DFT results

Q: What does DFT (PBE) give for CuIn2 in Amm2 (at 1.5 GPa)?
A: The mean density of states in a window of roughly ±0.2 eV centred on E_F is 0.390 states/eV per atom.

Task: estimate the CHGNet 0.3.0 (machine-learned potential) result for tetragonal CoSrCO₂ in P4/mmm, tetragonal.
Answer: VRH shear modulus G 54.95 GPa, E_VRH 146.5 GPa, elastic tensor component C11 220.1 GPa, elastic tensor component C12 86.51 GPa, elastic tensor component C13 73.27 GPa and elastic tensor component C33 473.0 GPa

Task: estimate the r2SCAN meta-GGA result for CaB2VO6 in P-1.
Answer: magnetic moment 0.1 μ_B/atom

Q: What does DFT (PBEsol) give for a sheet of MoWSe₄ (+1.5% in-plane uniaxial strain perpendicular to the shortest lattice vector, other dimensions fixed)?
A: The IP is 5.3 eV.

Q: What does PET-OMAD-S (machine-learned potential) give for SnGeN2 in Ima2 (-1.5% biaxial strain in the (001) plane)?
A: The E(ε) − E(0) is 4.729 meV per atom and the mean in-plane stress (negative in compression) is -3.734 GPa.

Q: What does HSE06 hybrid DFT give for orthorhombic lithium orthovanadate in Pmn2₁, orthorhombic (P = 3 GPa)?
A: The calculated direct band gap is 5.742 eV.
As measured, Li3VO4 (Pmn21) at ambient pressure has an optical gap of 3.87 eV (single crystal, UV-visible transmission edge).

Q: What does PBE+D3(BJ) give for chalcopyrite copper aluminum diselenide?
A: The V/N is 21 Å^3/atom.
Experiment gives it a volume of 21.54 Å³/atom (diffraction).

Task: estimate the r2SCAN+rVV10 result for hexagonal tungsten dioxide in P6₃/mmc, hexagonal.
Answer: V/N 11 Å^3/atom
When WO2 (P21/c) is measured, the volume is 11.09 Å³/atom (diffraction).